Simulation summary

Compound & Symmetry & System & Theory & Remark & Result & expt. \\
\hline
Ba$_2$NiUO$_6$ & Fm$\bar{3}$m, no. 225 & - & r2SCAN & the magnetic order is undecided & magnetic moment 0.00 μB/atom & - \\
CeMnNi$_4$ & F$\bar{4}$3m, no. 216 & - & r2SCAN & - & bulk modulus 146 GPa & - \\
AlHf4N3 & Pm-3m & - & r2SCAN & - & density 11.95 g/cm³; energy above competing phases 662 meV/atom; cohesive energy 6.33 eV/atom; states at Fermi level 0.31 per eV per atom & - \\
Cd8Se7S & F-43m & - & r2SCAN+rVV10 & - & magnetic moment 0.00 μB/atom & - \\
DyPdIn & P$\bar{6}$2m, no. 189 & - & r2SCAN & - & density 9.84 g/cm³; energy above competing phases -38 meV/atom; states at Fermi level 0.78 per eV per atom & - \\
Cd4TeSe3 & Pmm2 & - & r2SCAN+rVV10 & - & calculated band gap 0.82 eV & - \\
Ca$_6$N$_3$I$_2$F & P$\bar{3}$m1, no. 164 & - & G0W0 from r2SCAN, before the exciton & - & calculated band gap by G0W0, before the exciton 3.49 eV & - \\
SrV$_4$O$_8$ & P2$_1$/c, no. 14 & - & r2SCAN+U & not an altermagnet & spin polarisation of a current along its best direction 0.00 %; largest altermagnetic splitting 0.00 eV; mean altermagnetic splitting 0.000 eV & - \\
Ti$_2$Ta$_3$B$_6$ & Cmmm, no. 65 & - & PBEsol+DMFT at 600 K with a fixed double counting, paramagnetic & - & paramagnet's gap by DMFT 0.0 eV; mass enhancement by DMFT 1.10; electronic heat capacity coefficient γ by DMFT, per formula unit 5.2 mJ/(mol K²); largest instantaneous local moment along one axis by DMFT 1.56 μB; paramagnet's largest lasting local moment along one axis by DMFT 0.00 μB & - \\
PtAsP & P2$_1$3, no. 198 & - & HSE06 & - & calculated least direct gap 1.79 eV; calculated band gap with spin-orbit coupling 1.11 eV & - \\
lithium scandate & I4$_1$/amd, no. 141 & - & r2SCANh & - & magnetic moment 0.00 μB/atom & - \\
CuCdF$_4$ & I4/mcm, no. 140 & - & r2SCAN & - & formation energy -2.17 eV/atom & - \\
Li4InF7 & P-1 & - & r2SCAN & - & magnetic moment 0.00 μB/atom & - \\
Si5O(PO4)6 & R-3 & - & HSE06 & - & calculated band gap 7.89 eV & - \\
akimotoite (magnesium metasilicate) & R$\bar{3}$, no. 148 & - & the RPA on formation and cohesion (on r2SCAN's orbitals) & - & formation energy by the RPA -3.04 eV per atom; cohesive energy by the RPA 5.68 eV per atom & formation enthalpy -1490 kJ/mol (ilmenite, 298 K) \\
CuGaOS & P2$_1$/c, no. 14 & - & r2SCAN & - & density 4.49 g/cm³; energy above competing phases 90 meV/atom; cohesive energy 4.20 eV/atom & - \\
NaAgCdS$_2$(1 1 1) surface & P2/m, no. 10 & - & r2SCAN+rVV10 & - & ionization potential 4.98 eV & - \\
Ca$_3$CdO$_4$ & Cmmm, no. 65 & - & r2SCAN & - & shear modulus 71 GPa; Young's modulus 179 GPa & - \\
SrIr$_4$B$_4$ & P4$_2$/n, no. 86 & - & isotropic Eliashberg theory in r2SCAN & - & superconducting temperature by isotropic Eliashberg theory in r2SCAN 3.6 K & - \\
LiLa$_2$FeO$_6$(0001) surface & R$\bar{3}$, no. 148 & - & r2SCAN & - & ionization potential 4.88 eV & - \\
PbI$_2$Cl$_2$ & C2/c, no. 15 & - & r2SCAN+rVV10 & - & mass that the first step gives off as I 47.7 % & - \\
Fe2O(PO4) & C2/c & transition: Néel & HSE06 fit to orders, Monte Carlo & - & Néel temperature by the fit to orders in HSE06 354 K & Fe2O(PO4) (Pnma): Néel temperature 250 K \\
lithium metasilicate & Cmc2$_1$, no. 36 & - & r2SCAN & - & formation energy -2.73 eV/atom & formation enthalpy -1649.5 kJ/mol (orthorhombic, 298.15 K) \\
orthorhombic lanthanum yttrium oxide & - & - & r2SCAN & - & density 6.00 g/cm³; energy above competing phases 16 meV/atom; cohesive energy 7.08 eV/atom & - \\
Zr$_2$NiAs & P2$_1$/m, no. 11 & - & r2SCAN & - & volume 17.6 Å³/atom & - \\
CaO & Pm-3m & - & diffusion Monte Carlo on cohesion (with LDA's fixed nodes, against r2SCAN) & - & correction by diffusion Monte Carlo to the cohesive energy -0.20 eV per atom & - \\
ZrVMo(2 1 1) surface & Imma, no. 74 & - & r2SCAN & - & surface energy 2.44 J/m2 & - \\
alpha-stannous pyrophosphate & - & - & r2SCAN & - & density 4.02 g/cm³; energy above competing phases 16 meV/atom; cohesive energy 5.06 eV/atom & Sn2P2O7 (phase not stated): density 4.009 g/cm³ (amorphous powder) \\
AlSiTe$_3$ & R$\bar{3}$, no. 148 & - & r2SCAN & - & bulk modulus 22 GPa & - \\
Ti$_3$ZnN(0 1 0) surface & Cmcm, no. 63 & - & r2SCAN & - & surface energy 1.94 J/m2 & - \\
Al$_3$VO$_6$ & R3, no. 146 & - & r2SCAN+U & - & magnetic moment 0.00 μB/atom & - \\
PaCl5 & C2/c & (110) surface & r2SCAN+rVV10 & - & ionization potential 8.35 eV & - \\